First-principles data

With PBEsol+DMFT, we obtain for ordered Ba$_{0.5}$Ca$_{0.5}$RuO$_3$ [Pmn2$_1$, #31] (under 5 GPa pressure) a largest persistent d-electron local moment in the paramagnet of 1.120 μ_B, a largest instantaneous d-electron local moment of 1.819 μ_B and a QP mass enhancement of 2.319.

With GGA-PBEsol, we obtain for Ca3CdS4 [Pmmm] a ΔE$_f$ of -1.78 eV/atom.

Calculations on ZrS$_2$Br$_2$ [C2/m, #12] with r²SCAN+D3(BJ) yield a mean atomic volume of 26.3 Å³/atom.

Calculations on C$_9$H$_3$F$_2$NO$_2$S [C2/c, #15] with HSE06+D3(BJ) yield a ΔE$_f$ of -0.30 eV/atom.

With GGA-PBEsol, we obtain for ordered Mg$_{0.2}$Hg$_{0.4}$Cd$_{0.4}$Te [R3m, #160] (remark: doubtful: the gap is so narrow that the bands may be crossed or inverted) a calculated energy gap of 0.07 eV.

Calculations on V$_4$Hf$_3$N$_7$ [C2/m, #12] (same cell size and shape as Hf$_3$Nb$_4$N$_7$) with r²SCAN yield a bulk elastic modulus of 140 GPa.

Calculations on AgHgPS2O2 [C2] with GGA-PBEsol yield a directionally averaged hole effective mass (harmonic mean) of 0.749 m₀.

With r²SCAN, we obtain for In$_5$Pt$_2$Hf$_4$ [P2/m, #10] ((001) biaxial strain, ε = -2.25%) an a of 7.386 Å, a lattice parameter b of 3.231 Å, a lattice parameter c of 9.474 Å, a crystallographic density D$_x$ of 12.36 g/cm3, an average nearest-neighbour interatomic distance of 2.801 Å and a shortest In–neighbor distance in the first coordination shell of 2.847 Å.

With r²SCAN, we obtain for CoRuMo [Amm2, #38] a DOS within ~0.2 eV of E$_F$ of 0.925 states/eV per atom.

With SevenNet-l3i5 (machine-learned potential), we obtain for IrSrBa$_2$Se$_6$ [Fm$\bar{3}$m, #225] a mean atomic volume of 30.9 Å³/atom.

With GGA-PBEsol, we obtain for cubic CaTiO3 [Pm-3m] a mean atomic volume of 11.4 Å³/atom. Experiment gives CaTiO3 (Pnma) a volume of 11.18 Å³/atom (298 K, diffraction).

With GLLB-SC, we obtain for ZnS [P63mc] (at 5 GPa) a calculated minimum direct band gap of 3.894 eV. In the lab, ZnS (sphalerite, F-43m) shows a band gap of 3.8 eV (p-type).

Calculations on B4N3Sb [Amm2] with r²SCAN yield a ΔE$_f$ of -0.19 eV/atom.

Calculations on In$_4$CoMn$_3$ [P4/mmm, #123] with MACE-MPA-0 (machine-learned potential) yield a mean atomic volume of 17.2 Å³/atom.

Calculations on Lu$_3$As$_2$Se [P$\bar{3}$m1, #164] (same cell size and shape as Sc$_3$As$_2$Se) with HSE yield a calculated energy gap of 0.00 eV.

Calculations on ZnSn2O5 [C2/c] with GGA-PBEsol yield a mean atomic volume of 13.8 Å³/atom.